DFT results

- CaCdAlSi2 [P3m1]: revTPSS density of states within about 0.2 eV of the Fermi level 0.379 states/eV per atom
- Cd2 S3 Sn2 Te1 [Pmmm, No. 47], 2 GPa: WC density of states within about 0.2 eV of the Fermi level 0.194 states/eV per atom
- L12 Ni3Fe [Pm-3m, No. 221]: DFT (PBE) density of states within about 0.2 eV of the Fermi level 0.710 states/eV per atom, spin polarisation near the Fermi level -57.89 %, largest spin moment on one atom 2.840 μB; vs experimental value: ordered moment = 2.97 μB (for Fe, neutron diffraction)
- LuPt5 [P6/mmm]: DFT-LDA density of states within about 0.2 eV of the Fermi level 0.730 states/eV per atom
- rock-salt ZrN [Fm-3m]: LAK density of states within about 0.2 eV of the Fermi level 0.337 states/eV per atom, mean Fermi velocity 10.15 10⁵ m/s
- MnP-type PdSi [Pnma, No. 62]: PW91 density of states within about 0.2 eV of the Fermi level 0.256 states/eV per atom
- O4 Ta1 V1 [Cmmm, No. 65]: DFT (PBEsol) density of states within about 0.2 eV of the Fermi level 0.553 states/eV per atom, spin polarisation near the Fermi level 88.47 %, largest spin moment on one atom 1.673 μB
- Ru, 8 GPa: DFT (PBE) density of states within about 0.2 eV of the Fermi level 0.773 states/eV per atom
- Al2 Ba1 In2 [Imm2, No. 44]: PBE+SOC density of states within about 0.2 eV of the Fermi level 0.266 states/eV per atom
- Cl1 P1 W1 [P-6m2, No. 187]: DFT-LDA density of states within about 0.2 eV of the Fermi level 0.664 states/eV per atom
- Ni1 Pd1 Si4 Ti2 [Pm, No. 6], 1.5 GPa: DFT (PBE) density of states within about 0.2 eV of the Fermi level 0.438 states/eV per atom
- Co3 La2 [Cmce, No. 64]: DFT (PBEsol) density of states within about 0.2 eV of the Fermi level 1.029 states/eV per atom, spin polarisation near the Fermi level -31.36 %, largest spin moment on one atom 1.015 μB; vs experimental value: ordered moment = 0.35 μB (powder, for Co, neutron diffraction)
- Ga [Fm-3m, No. 225]: r2SCAN+D3(BJ) density of states within about 0.2 eV of the Fermi level 0.359 states/eV per atom, mean Fermi velocity 17.07 10⁵ m/s
- hcp Li [P6_3/mmc, No. 194], sheared by +5.4% between the [11-20] and [1-100] axes: r2SCAN meta-GGA density of states within about 0.2 eV of the Fermi level 0.449 states/eV per atom, mean Fermi velocity 8.467 10⁵ m/s, energy relative to the unstrained cell 1.614 meV/atom, shear stress 0.381 GPa
- TaTiWMo [Pmmn], -1.5% uniaxial strain along [100]: DFT (PBE) density of states within about 0.2 eV of the Fermi level 0.998 states/eV per atom
- CuCdS2 [P-4m2], at 2 GPa: DFT-LDA density of states within about 0.2 eV of the Fermi level 0.749 states/eV per atom, mean Fermi velocity 3.118 10⁵ m/s